Simulation summary

* litharge (PbO): DFT-LDA computed min. direct gap 2.135 eV; vs experiment: smallest direct gap = 2.84 eV (300 K, optical absorption)
* ordered In0.8Ga0.2P (space group R3m): DFT-LDA computed min. direct gap 0.264 eV; vs experiment: In0.8Ga0.2P (alloy, F-43m): band gap = 1.54 eV (single crystal, 300 K, direct, absorption)
* Zr3Se2S4 (space group P-1): GW (G₀W₀@PBE) computed min. direct gap 1.931 eV
* α-quartz SiO2 (space group P3221), +1% uniaxial strain along [0001]: HSE06@PBE computed min. direct gap 7.944 eV; vs experiment: unstrained SiO2 (P42/mnm): optical gap = 8.75 eV (single crystal, 290 K, optical absorption threshold)